Simulation summary

r²SCAN+D4 run on rhombohedral antimony sulfide [#166], +1.5% biaxial strain in the (0001) plane finished: volume = 24.8 Å³/atom; vs measured: unstrained Sb2S3 (Pnma): volume 24.37 Å³/atom (diffraction)
DFT-LDA run on rhombohedral Li2 O6 Sb1 Ta1 [#146], +0.5% biaxial strain in the (0001) plane finished: volume = 10.2 Å³/atom
r2SCAN meta-GGA run on rock-salt tin(II) telluride finished: volume = 32.4 Å³/atom; vs measured: volume 31.55 Å³/atom (diffraction)
vdW-DF-C09 run on tetragonal Al2 Ru1 [#139] finished: volume = 13.9 Å³/atom
MACE-MPA-0 (machine-learned potential) run on Hg4ZnSe5 [R3m], +2% uniaxial strain along [0001] finished: volume = 29.7 Å³/atom
r2SCAN meta-GGA run on trigonal Ge1 Si5 Sn2 [#156], +1% uniaxial strain along [11-20] finished: volume = 24.0 Å³/atom
SevenNet-l3i5 (machine-learned potential) run on hexagonal B1 Ni6 Si2 [#189] finished: volume = 10.3 Å³/atom; vs measured: volume 10.38 Å³/atom (diffraction)
PBE+U run on RbMnVF6 [Imma] finished: volume = 17.2 Å³/atom
DFT-LDA run on trigonal Al1 Ga3 Sb4 [#156] finished: volume = 27.9 Å³/atom
AM05 run on B2 TiCu [#221] (remark: doubtful) finished: volume = 13.8 Å³/atom; vs measured: TiCu (P4/mmm): volume 14.08 Å³/atom (diffraction)
PET-OMat-S (machine-learned potential) run on LiScF4 [Cmmm], at 1 GPa finished: volume = 11.9 Å³/atom
DFT (PBE) run on TiTaO4 [Cmmm], -3% uniaxial strain along [010] finished: volume = 11.3 Å³/atom
DFT (PBEsol) run on Heusler MnNi2Ge, +3% uniaxial strain along [001] finished: volume = 11.7 Å³/atom
r2SCAN meta-GGA run on rhombohedral Cd1 Cs2 O6 S1 Se1 [#160], at 1.5 GPa finished: volume = 17.7 Å³/atom
rev-vdW-DF2 run on rock-salt HfN [Fm-3m] finished: volume = 11.5 Å³/atom; vs measured: volume 11.53 Å³/atom (diffraction)
PET-OMAD-S (machine-learned potential) run on monoclinic Ga3 Pd7 [#12], -2% biaxial strain in the (001) plane finished: volume = 14.1 Å³/atom